First-principles data

Within PBEsol, ordered GaAs0.75P0.25 (space group P-43m, No. 215) is found to have a G_VRH of 45.53 GPa, a VRH Young's modulus of 113.1 GPa, a GaP–GaAs mixing energy (F-43m endmembers as reference) of 6.054 meV atom⁻¹, a Voigt-Reuss-Hill Poisson ratio ν_VRH of 0.242, an empirical-model Hv of 6.875 GPa and an isotropic aggregate VP of 5.150 km s⁻¹. Within PET-OMAD-S (machine-learned potential), Al2InGa3Sb6 (space group P31m) is found to have a G_VRH of 24.70 GPa, a VRH Young's modulus of 63.35 GPa, a highest phonon frequency at q = 0 for the cell used in the calculation of 310.0 cm⁻¹, an InGaSb2–AlGaSb2 mixing energy (P3m1 endmembers as reference) of -2.367 meV atom⁻¹, a Voigt-Reuss-Hill Poisson ratio ν_VRH of 0.283 and an empirical-model Hv of 3.729 GPa. zinc-blende AlAs (space group F-43m) was studied in LAK, where its calculated smallest valence-to-conduction band gap at the same k-point equals 2.862 eV. In experiments on AlAs (F-43m), the smallest direct gap is 2.95 eV (cubic). A two-dimensional (2D) nanosheet of 2H-WSSe (space group P6_3mc, No. 186) (thickness of 2 layers) was studied in PBE+D3(BJ), where its average nearest-neighbour interatomic distance equals 2.454 Å, its out-of-plane distance between the outermost atoms equals 9.510 Å and its average spacing between adjacent layers equals 6.246 Å. Within r2SCAN, a (101) film of Al2Cu (about 8 Å thick) (remark: doubtful) is found to have an electronic density of states near the Fermi level (within about 0.2 eV) of 0.338 states/eV per atom. Within HSE06, a two-dimensional (2D) nanosheet of As2Se3 (space group C2/m, No. 12) (thickness of 3 layers) is found to have a calculated smallest valence-to-conduction band gap at the same k-point of 1.203 eV. Experimentally, bulk As2Se3 (phase not stated) has a smallest direct gap of 2.0 eV (single crystal, 300 K, optical absorption). A (001) slab of CdSb-type ZnAs (thickness t = 7.6 Å) was studied in r2SCAN (remark: doubtful: it includes the strain energy of another functional's geometry), where its E_surf equals 0.49 J m⁻². A (11-20) slab of O3-FeNaO2 (thickness t = 7.6 Å) was studied in PBE (remark: not the ground state), where its net spin moment equals 1.05 μB per atom. The point defect V_{Cu}⁰ in Cu2O (space group Pn-3m, No. 224) (simulation box of 24 atoms) was studied in PBE (remark: doubtful), where its calculated largest eigenvalue gap in the neighborhood of the Fermi level equals 0.652 eV. Experiment gives undoped Cu2O (cuprite, Pn-3m) a band gap of 2.17 eV. AlYO3 (space group Pnma, No. 62) was studied in PBEsol, where its volume equals 10.2 Å³/atom. In the lab, AlYO3 (P63/mmc) shows a volume of 12.34 Å³/atom (diffraction). Within HSE06, hexagonal FeTe is found to have a calculated band gap Eg of 0.00 eV. Within PBE+D3(BJ), the point defect Bi_{Se} in HfZrS3Se (space group P3m1, No. 156) (1 out of 4) is found to have a length of lattice vector a of 3.610 Å, a lattice parameter c of 12.14 Å, an avg. dopant–NN distance (3 neighbors) of 3.093 Å and a ΔV_atom/V_atom of 0.915 %. Within PBEsol, InCuAg2 (space group P3m1, No. 156) (remark: without LO-TO splitting) is found to have a highest optical phonon frequency at Γ of 195 cm⁻¹. The point defect Cd_{Mg}⁰ (site 2 of 2) in ZnCdMg4O6 (space group P-3m1, No. 164) (48-atom supercell, referenced to the pure elements) was studied in PBEsol, where its energy of formation equals 4.12 eV. Cd substituting for Na in NaMnO2 (space group P2/c) (1 in 8) was studied in PBE (remark: doubtful), where its net spin magnetisation per cell equals 0.486 μB and its max. atomic spin moment ms equals 3.572 μB. The (11-20) surface of ZrV2CN2 (space group P3m1) (9.1 Å film) was studied in PBE, where its work function φ equals 3.37 eV. A (100) slab of GaInAsSb (space group Pmm2, No. 25) (thickness t = 19.7 Å) was studied in LDA (remark: doubtful: it includes the strain energy of another functional's geometry), where its E_surf equals 0.54 J m⁻². A two-dimensional (2D) nanosheet of Re2HfS3Se3 was studied in SCAN, where its calculated band gap Eg equals 0.47 eV. A (11-20) slab of Sr2F3Cl (space group R3m, No. 160) (thickness t = 8.3 Å) was studied in PBEsol+D3(BJ), where its E_surf equals 0.72 J m⁻². The point defect Li_{Sc} in α-Sc (1 out of 36) was studied in PBEsol, where its electronic density of states near the Fermi level (within about 0.4 eV) equals 1.684 states/eV per atom. A (100) slab of MnP-type NiSi (thickness t = 5.1 Å) was studied in PBEsol, where its electronic density of states near the Fermi level (within about 0.2 eV) equals 0.718 states/eV per atom. The point defect V_{Te}⁰ (next to 3 Sb) in Ge2SbAsTe5 (space group P3m1, No. 156) (36-atom supercell, referenced to the pure elements) was studied in LDA (remark: doubtful: it includes the strain energy of another functional's geometry), where its energy of formation equals 1.75 eV. Within PBEsol, ordered Ta0.6Nb0.4C (space group Immm, No. 71) is found to have a volume of 11.0 Å³/atom. Within PBE, Rh2CdPb3 (space group Fmm2) is found to have a length of lattice vector a of 5.863 Å, a b of 9.596 Å, a lattice parameter c of 9.412 Å, a density of 11.79 g/cc, an average nearest-neighbour interatomic distance of 2.879 Å and a mean interatomic distance between lead and its 15 nearest neighbouring atoms of 3.360 Å. A (010) slab of PdRuGe2 (space group Pmn2_1, No. 31) (thickness t = 17.4 Å) was studied in LAK, where its calculated band gap Eg equals 0.00 eV. Within HSE06@PBE, a (001) slab of NaCl-type MgSe (thickness t = 13.6 Å) is found to have a calculated band gap Eg of 2.71 eV. When bulk MgSe (zinc blende, F-43m) is measured, the band gap is 4.05 eV (300 K). The point defect V_{Pt}⁰ (site 1 of 2) in D0c AlPt3 (simulation box of 32 atoms) was studied in LDA, where its electronic density of states near the Fermi level (within about 0.4 eV) equals 0.547 states/eV per atom. Within PBEsol, Sn2CuCo (space group P-3m1, No. 164) is found to have a length of lattice vector a of 3.980 Å, a lattice parameter c of 5.037 Å, a density of 8.650 g/cc, an average nearest-neighbour interatomic distance of 2.545 Å and a shortest interatomic distance of 2.519 Å. Within LDA, the point defect S_{Cl} in ZrPCl (space group P3m1, No. 156) (1-in-9 doping, with +2.4% equibiaxial strain parallel to (0001)) (remark: doubtful: it includes the strain energy of another functional's geometry) is found to have a substitution energy E_sub of 1.38 eV. Ga substituting for Ge in SrPd2Ge2 (space group I4/mmm) (1 in 10) was studied in r2SCAN, where its substitution energy E_sub equals -0.09 eV. Within PBE, a (010) slab of VNbP2 (space group Imm2, No. 44) (thickness t = 4.9 Å) is found to have a work function φ of 4.58 eV. MnP2GeSe6 (space group C2, No. 5) was studied in rev-vdW-DF2, where its net spin moment equals 0.50 μB per atom.